At the rev-vdW-DF2 level, Cd2SeTe (Pmmn) shows a theoretical band gap of 0.00 eV.
At the PBE+U level, GdCo₁₂C₆ (R3̄m) shows a formation energy of 0.05 eV per atom.
According to vdW-DF-cx, TiTa₂Nb₂N₅ (R3̄m) has a density of states within about 0.2 eV of the Fermi level of 0.456 states/eV per atom.
According to PBEsol, Bi₃Sb (Pm) (uniaxial strain ∥ [001]: +0.75%) has a longest distance from Sb to its first shell of neighbours of 3.007 Å and a mean transverse strain of -0.145 %.
At the PBEsol level, LiPdSn2 (Fm-3m) (on the lattice of LiPdGa2) (remark: without LO-TO splitting) shows a highest zone-center phonon of 403 cm⁻¹.
According to optB88-vdW, Pb₃Si₇ (I4̄m2) (in the Sn₃Si₇ lattice) has a density of states within about 0.2 eV of the Fermi level of 0.200 states/eV per atom.
At the LDA level, AgAuHgSiTe₄ (I4̄) shows a volume of 29.7 Å³ per atom.
At the SevenNet-l3i5 (machine-learned potential) level, HfMoSi (Pnma) (biaxially strained by +4.5% in the (001) plane) shows an energy relative to the unstrained cell of 38.74 meV/atom and a mean in-plane stress, positive in tension of 7.587 GPa.
In experiments on Na3Sb (P63/mmc), the volume is 29.48 Å³/atom (diffraction). According to PBE+D3(BJ), hexagonal Na3Sb (P63/mmc) has a volume of 28.0 Å³ per atom.
In the lab, unstrained TiC (face-centred cubic, Fm-3m) shows a density of 4.93 g/cm³ (298 K). At the PBEsol level, titanium carbide (P6₃/mmc) (biaxially strained by -2% in the (101̄0) plane) shows a lattice constant c of 4.166 Å, a density of 4.287 g/cm³, a mean distance to the nearest neighbour of 2.069 Å, a shortest distance from C to its first shell of neighbours of 2.069 Å, a longest distance from C to its first shell of neighbours of 2.083 Å and a strain normal to the (10-10) plane of 2.168 %.
According to HSE06@PBE, zinc metasilicate (C2/m) (uniaxial strain ∥ [010]: -1.5%) has a theoretical band gap of 4.79 eV.
In experiments on Sr2CrO4 (Pna21) at ambient pressure, the volume is 14.80 Å³/atom (diffraction). According to r2SCAN+rVV10, α-Sr₂CrO₄ (under 6 GPa) has a volume of 12.4 Å³ per atom.